[PBEsol] Ga2AlP2As (P3m1): calculated largest spacing between adjacent energy levels near the Fermi level = 1.195 eV, calculated HOMO-LUMO energy gap ΔEHL = 1.195 eV
[HSE06@PBE] InGa2AlO6 (R3): calculated largest spacing between adjacent energy levels near the Fermi level = 4.309 eV, calculated HOMO-LUMO energy gap ΔEHL = 4.309 eV
[PBE0] HfZrSi2O8 (I-4m2), neutral Hf-on-Si antisite (site 2 of 2), 36-atom cell: calculated largest spacing between adjacent energy levels near the Fermi level = 7.172 eV, calculated HOMO-LUMO energy gap ΔEHL = 7.172 eV
[HSE06] alpha-silicon nitride: calculated largest spacing between adjacent energy levels near the Fermi level = 6.065 eV, calculated HOMO-LUMO energy gap ΔEHL = 6.065 eV; vs experimental value: optical gap 5.6 eV (powder, diffuse reflectance edge)